LuCoFeO4 [R3m] | PET-OMat-S (machine-learned potential) | shear modulus (VRH average): 56.93 GPa | VRH Young's modulus: 151.7 GPa | stiffness matrix element C11: 236.2 GPa | stiffness matrix element C12: 121.9 GPa | stiffness matrix element C13: 111.4 GPa | stiffness matrix element C33: 199.4 GPa
RbMnSb [P4/nmm], on the lattice of CsMnSb | PBEsol | shear modulus (VRH average): 9.55 GPa | VRH Young's modulus: 20.81 GPa | maximum site-projected spin moment: 3.826 μ_B | VRH Poisson's ratio: 0.090 [lab value: unstrained RbMnSb (P4/nmm): ordered moment 4.22 μB (for Mn, at 9.9 K, by neutron diffraction)]